Crystal & Space group & Case & Method & Remark & Result & experimental value \\
\hline
intermetallic Au$_2$Ag$_3$Cu$_3$ & P4mm & - & DFT-LDA & doubtful & average DOS within approximately ±0.2 eV of the Fermi level 0.228 states/eV per atom & - \\
intermetallic Ta$_2$Mo$_3$Co$_3$ & Amm2 & - & r2SCAN meta-GGA & - & average DOS within approximately ±0.2 eV of the Fermi level 1.179 states/eV per atom & - \\
MnP-type NiSi & Pnma & +2% uniaxial strain along [001], other dimensions held & DFT (PBE) & - & average DOS within approximately ±0.2 eV of the Fermi level 0.308 states/eV per atom; energy difference ΔE with respect to the unstrained lattice 3.230 meV/atom; σ (uniaxial, tension positive) 4.193 GPa & - \\
Ti2TaNbRu4 & P4/mmm & +2% uniaxial strain along [110], other dimensions held & r2SCAN meta-GGA & doubtful & average DOS within approximately ±0.2 eV of the Fermi level 0.791 states/eV per atom & - \\
InBiNF & P3m1 & - & PBEsol+D3(BJ) & - & average DOS within approximately ±0.2 eV of the Fermi level 0.176 states/eV per atom; mean Fermi velocity ⟨v$_F$⟩ 10.51 10⁵ m/s & - \\
TiNbO$_4$ (titanium niobium oxide) & Cmmm & - & rSCAN & - & average DOS within approximately ±0.2 eV of the Fermi level 0.575 states/eV per atom & - \\
NiPtGeSi & Pmn2$_1$ & - & DFT (PBEsol) & - & average DOS within approximately ±0.2 eV of the Fermi level 0.287 states/eV per atom & - \\
FeNi$_3$B$_2$ (iron nickel boride) & Fmm2 & - & DFT (PBEsol) & - & average DOS within approximately ±0.2 eV of the Fermi level 0.810 states/eV per atom; electron spin polarization in an energy window around E$_F$ -28.90 %; max. atomic spin moment m$_s$ 1.826 μ_B & - \\
intermetallic MnFe$_3$Ni$_4$ & P2/m & - & AM05 & - & average DOS within approximately ±0.2 eV of the Fermi level 0.963 states/eV per atom; electron spin polarization in an energy window around E$_F$ 15.85 %; max. atomic spin moment m$_s$ 2.464 μ_B & - \\
intermetallic Ni$_2$Cu$_3$Al$_3$ & P-6m2 & - & DFT-LDA & - & average DOS within approximately ±0.2 eV of the Fermi level 0.485 states/eV per atom & - \\
Ga3NPAs & P3m1 & - & DFT-LDA & - & average DOS within approximately ±0.2 eV of the Fermi level 0.089 states/eV per atom & - \\
In$_4$PAsSb$_2$ & R3m & - & DFT-LDA & - & average DOS within approximately ±0.2 eV of the Fermi level 0.044 states/eV per atom & - \\
InTaSe4 & P-6m2 & at 0.5 GPa & r²SCAN+D3(BJ) & - & average DOS within approximately ±0.2 eV of the Fermi level 0.750 states/eV per atom & - \\
intermetallic ZrMg & Pm-3m & - & DFT (PBE) & - & average DOS within approximately ±0.2 eV of the Fermi level 0.622 states/eV per atom; mean Fermi velocity ⟨v$_F$⟩ 3.004 10⁵ m/s & - \\
Nb3VC2N2 & R3m & - & LAK & - & average DOS within approximately ±0.2 eV of the Fermi level 0.495 states/eV per atom & - \\
In2AuSb3 & P-3m1 & - & revPBE+D3(BJ) & - & average DOS within approximately ±0.2 eV of the Fermi level 0.547 states/eV per atom & - \\
InTaO$_2$ (indium tantalum oxide) & R-3m & - & DFT-LDA & - & average DOS within approximately ±0.2 eV of the Fermi level 0.441 states/eV per atom; mean Fermi velocity ⟨v$_F$⟩ 6.061 10⁵ m/s & - \\
TaPtSe$_2$Te$_2$ & P2/m & - & r²SCAN+rVV10 & - & average DOS within approximately ±0.2 eV of the Fermi level 0.607 states/eV per atom & - \\
Zr$_2$NbCN$_2$ & Immm & in the Ti$_2$NbCN$_2$ lattice & WC & - & average DOS within approximately ±0.2 eV of the Fermi level 0.282 states/eV per atom & - \\
MnFeGe$_4$ (manganese iron germanide) & I422 & biaxial ε$_∥$ = -1%, (100) plane & PW91 & - & average DOS within approximately ±0.2 eV of the Fermi level 0.520 states/eV per atom & - \\
Ge2Ga2Te5 & P-3m1 & +3% biaxial strain in the (0001) plane & DFT (PBEsol) & doubtful & average DOS within approximately ±0.2 eV of the Fermi level 0.406 states/eV per atom & - \\
ZrSSe & R3m & - & PBE+D3(BJ) & - & average DOS within approximately ±0.2 eV of the Fermi level 0.178 states/eV per atom; mean Fermi velocity ⟨v$_F$⟩ 1.875 10⁵ m/s & - \\
Nb$_2$CSi & Pmmn & at p = 12 GPa & MS2 & - & average DOS within approximately ±0.2 eV of the Fermi level 0.500 states/eV per atom & - \\
TaHfC2 & P4/mmm & - & DFT (PBEsol) & - & average DOS within approximately ±0.2 eV of the Fermi level 0.268 states/eV per atom; mean Fermi velocity ⟨v$_F$⟩ 8.021 10⁵ m/s; G$_{VRH}$ 217.3 GPa; VRH Young's modulus 525.4 GPa; elastic constant C$_{11}$ 575.5 GPa; elastic constant C$_{12}$ 204.6 GPa & TaHfC2 (alloy, Fm-3m): Young's modulus 523.8 GPa \\